{"formula": "Ir10CoNi", "sg": "I4/mmm", "xc": "LAK", "magnetic moment [μB per atom]": 0.35}
{"formula": "monoclinic RuMgO4F", "sg": "C2/m", "xc": "HISS", "magnetic moment [μB per atom]": 0.14}
{"formula": "LaMnSi2", "sg": "Cmcm", "xc": "DFT-PBEsol", "magnetic moment [μB per atom]": 0.46, "experiment": "saturation moment per atom = 0.45 μB (powder, 4.2 K, magnetisation extrapolated to infinite field)"}
{"formula": "trigonal VHfBr6", "sg": "P-31m", "xc": "DFT (LDA)", "magnetic moment [μB per atom]": 0.00}
{"formula": "tetragonal Rh3V2Mg", "sg": "P4/mmm", "case": "in the MgTi2Rh3 lattice", "xc": "hybrid DFT (HSE06)", "magnetic moment [μB per atom]": 0.52}
{"formula": "trigonal OsMn2C6As6", "sg": "P-31m", "xc": "hybrid DFT (HSE06)", "magnetic moment [μB per atom]": 0.67}
{"formula": "MnCo4Tl2In", "sg": "Pmmm", "xc": "AM05", "magnetic moment [μB per atom]": 0.73}
{"formula": "cubic FeSc", "sg": "Pm-3m", "xc": "DFT-PBEsol", "magnetic moment [μB per atom]": 0.39}
{"formula": "tetragonal diiron arsenide (Fe2As)", "sg": "P4/nmm", "xc": "r2SCAN+SOC", "magnetic moment [μB per atom]": 1.82}
{"formula": "tetragonal AlCoGe", "sg": "P4/nmm", "case": "+2% biaxial strain in (110), no Poisson relaxation", "xc": "r2SCAN+rVV10", "magnetic moment [μB per atom]": 0.20}
{"formula": "tetragonal MoKCs2BrF5", "sg": "I4mm", "case": "-1.5% equibiaxial strain in (001)", "xc": "r2SCAN+D3(BJ)-ATM", "magnetic moment [μB per atom]": 0.30}
{"formula": "cubic spinel V2MgO4", "case": "+1% equibiaxial strain in (001)", "xc": "DFT-PBEsol", "remark": "not the ground state", "magnetic moment [μB per atom]": 0.55}
{"formula": "K2CrH5", "sg": "P4/mmm", "xc": "DFT-PBEsol", "magnetic moment [μB per atom]": 0.00}
{"formula": "orthorhombic copper metasilicate (CuSiO3)", "sg": "Pmma", "case": "+3% strain applied along the [010] axis", "xc": "LC-ωPBE", "remark": "not the ground state", "magnetic moment [μB per atom]": 0.20}
{"formula": "TiMn2Ga", "sg": "Fm-3m", "case": "-2.4% biaxial strain in the (001) plane", "xc": "DFT-PBEsol", "magnetic moment [μB per atom]": 0.73}
{"formula": "tetragonal AuNiPd4", "sg": "P4/mmm", "xc": "DFT (r2SCAN)", "remark": "doubtful", "magnetic moment [μB per atom]": 0.34}
{"formula": "orthorhombic FeReB2", "sg": "Amm2", "xc": "DFT (LDA)", "magnetic moment [μB per atom]": 0.35}
{"formula": "monoclinic Ni2CoPt6Zn3", "sg": "C2/m", "xc": "DFT (LDA)", "remark": "doubtful", "magnetic moment [μB per atom]": 0.28}
{"formula": "cubic CdMn3N", "sg": "Pm-3m", "case": "in the Mn3ZnN lattice", "xc": "DFT (r2SCAN)", "magnetic moment [μB per atom]": 2.03}
{"formula": "cubic BiNi4Dy4Sb3", "sg": "P-43m", "xc": "DFT-PBEsol", "magnetic moment [μB per atom]": 1.65}
{"formula": "cubic FeLaSr2O6", "sg": "Fm-3m", "xc": "DFT (r2SCAN)", "remark": "not the ground state", "magnetic moment [μB per atom]": 0.30}
{"formula": "tetragonal Fe2Pt5Ni", "sg": "I4/mmm", "xc": "PBEsol+SOC", "magnetic moment [μB per atom]": 1.10}
{"formula": "cubic CuMoFr2I6", "sg": "Fm-3m", "case": "external pressure of 0.5 GPa", "xc": "DFT-PBEsol", "remark": "not the ground state", "magnetic moment [μB per atom]": 0.30}
{"formula": "CuAu-I-type NiMn", "xc": "DFT (LDA)", "magnetic moment [μB per atom]": 2.08}